(100) ordered W0.5Mo1.5N surface (space group Imm2, no. 44), 8.4-Å-thick slab
functional: PBEsol
nearest-neighbor distance averaged over all atoms: 2.061 Å
slab thickness d between the centres of the outermost atoms: 6.591 Å
separation of the closest pair of atoms: 1.978 Å

AuTl2 intermetallic (space group I4/mcm, no. 140), (101)-oriented surface, 4.4-Å-thick slab
functional: PBE
remark: doubtful: it includes the strain energy of another functional's geometry
surface energy γ: 0.42 J/m²

CrFe2 (space group Fmmm), (001) surface, 11.8 Å film
functional: PBEsol
remark: not the ground state
nearest-neighbor distance averaged over all atoms: 2.387 Å
slab thickness d between the centres of the outermost atoms: 9.762 Å
separation of the closest pair of atoms: 2.378 Å

(001) rutile vanadium(IV) oxide surface, 7.1-Å-thick slab
functional: BLYP
net magnetic moment μ: 0.20 μ_B/atom

Cs2O (cesium monoxide) (space group R-3m, no. 166), neutral Cs-site vacancy (V_Cs), 36 atoms/cell
functional: PBE
mean outward relaxation of the nearest neighbours around the defect: 0.396 Å
maximum host-atom displacement: 0.458 Å

wurtzite CdTe (space group P63mc), (11-20) surface, 6.9 Å film
functional: PBEsol+D3
electron affinity: 3.28 eV
experimental value: CdTe (zinc blende, F-43m): electron affinity 4.28 eV (300 K)

MnV3Al2B4 (manganese vanadium aluminum boride) (space group Cm, no. 8)
functional: r2SCAN
mean Mn–neighbor distance (6 nearest neighbors): 2.182 Å
mean V–neighbor distance (6 nearest neighbors): 2.210 Å

Sc4Y2AlGaN8 (space group Fmmm)
functional: PBEsol
mean Al–neighbor distance (6 nearest neighbors): 2.141 Å

YGa2N3 (yttrium gallium nitride) (space group P3m1, no. 156), Mn replacing Ga (Mn_Ga) (site 2 of 2), 1-in-8 replacement
functional: r2SCAN
lattice parameter a: 3.357 Å
unit cell dimension c: 8.336 Å
average distance from the dopant site to its 4 nearest neighbors: 2.019 Å
relative change in volume per atom: 0.290 %

(001) A15 elemental tantalum surface, 5.9-Å-thick slab
functional: PBEsol
surface energy γ: 2.99 J/m²
experimental value: Ta (bcc, Im-3m): mean surface energy 2.9 J/m² (best value, extrapolated to 0 K)

SiS2 (silicon(IV) sulfide) (space group P21/c, no. 14), two-dimensional crystal, layer count 3
functional: LDA
electron affinity: 3.69 eV

Na3BiO4 (space group I-42m), (100) surface, 13.1 Å film
functional: PBE
calculated electronic band gap: 0.72 eV
experimental value: bulk Na3BiO4 (monoclinic, P2/c): band gap 2.61 eV (powder)

wurtzite CdS (space group P63mc), (11-20) surface, 6.2 Å film
functional: PBEsol
ionization potential: 6.09 eV
experimental value: CdS (P63mc): ionisation energy 7.21 eV

perovskite potassium trifluoromagnesate, neutral F-site vacancy (V_F), 40 atoms/cell
functional: r2SCAN
mean outward relaxation of the nearest neighbours around the defect: 0.002 Å
maximum host-atom displacement: 0.037 Å

(100) Ga3As2Bi surface (space group I-4m2, no. 119), 6.3-Å-thick slab
functional: PBEsol+D3(BJ)
remark: doubtful: it includes the strain energy of another functional's geometry
surface energy γ: 0.83 J/m²

B2S2Te (space group I41md, no. 109), As replacing S (As_S), 1-in-12 replacement
functional: PET-OMat-S (machine-learned potential)
energy of substitution: 1.34 eV